Calculated properties

r²SCAN gives Ag$_2$CdIn$_2$S$_5$ in C222$_1$ a heat of formation of -0.62 eV per atom.
r²SCAN predicts that SrNi$_2$Ge$_2$ in I4/mmm has a heat of formation of -0.52 eV per atom.
r²SCAN predicts that La2Sn2O7 in Fd-3m has a heat of formation of -2.82 eV per atom. In the lab, La2Sn2O7 (Fd-3m) shows a formation enthalpy of -3091 kJ/mol (drop solution calorimetry with the oxides' enthalpies).
r2SCAN+rVV10 gives Ti$_5$Bi in P2$_1$/m a heat of formation of -0.13 eV per atom.
r2SCAN+rVV10 gives Cu$_2$CdSnTe$_3$S in Cm a heat of formation of -0.30 eV per atom.
DFT-LDA predicts that Zr$_2$PdSb$_3$ in P$\bar{4}$m2 has a heat of formation of -0.66 eV per atom.
r²SCAN predicts that YHf$_3$BN$_3$ in Pm$\bar{3}$m has a heat of formation of -1.68 eV per atom.
GGA-PBEsol predicts that V$_3$GaC$_2$ in P6$_3$/mmc has a heat of formation of -0.60 eV per atom.